First-principles data

Na4LiI5 [R-3m], +2% biaxial strain in the (11-20) plane
functional: HSE06
volume: 33.5 Å³ per atom

BaSr2ZnTe4 [P2/m]
functional: MACE-MPA-0 (machine-learned potential)
volume: 37.0 Å³ per atom

L10 PdHg
functional: LDA
volume: 16.5 Å³ per atom
expt.: volume = 16.91 Å³/atom (diffraction)

Sc5Al [P-62m]
functional: PET-MAD-S 1.6 (machine-learned potential)
volume: 23.0 Å³ per atom

Cu$_{4}$Rh$_{2}$NiAl$_{7}$ [C2/m]
functional: PBEsol
volume: 12.8 Å³ per atom

Co$_{7}$Si [Fm$\bar{3}$m]
functional: PET-OMat-S (machine-learned potential)
volume: 10.7 Å³ per atom

ordered Hf$_{0.25}$Zr$_{0.75}$Sb$_{0.5}$P$_{0.5}$ [P3m1], (10$\bar{1}$0)-plane biaxial strain: -1.5%
functional: HSE06
volume: 20.5 Å³ per atom

Sn$_{3}$Ge$_{12}$Pb [P3m1], ε_[11$\bar{2}$0] = +1%, uniaxial
functional: r2SCAN
volume: 26.3 Å³ per atom

Cd$_{2}$BiSbO$_{6}$ [R$\bar{3}$]
functional: r2SCAN
volume: 13.8 Å³ per atom

Ag$_{5}$Al$_{4}$ [Immm], (010)-plane biaxial strain: -1.2%
functional: r2SCAN
volume: 16.4 Å³ per atom

C11b MoGe$_{2}$, ε_[110] = +0.8%, uniaxial
functional: TM
volume: 14.9 Å³ per atom
expt.: unstrained MoGe2 (Pnma): volume = 15.65 Å³/atom (diffraction)

Ga$_{4}$Sb$_{3}$N [Pm$\bar{3}$m]
functional: PBEsol
volume: 20.6 Å³ per atom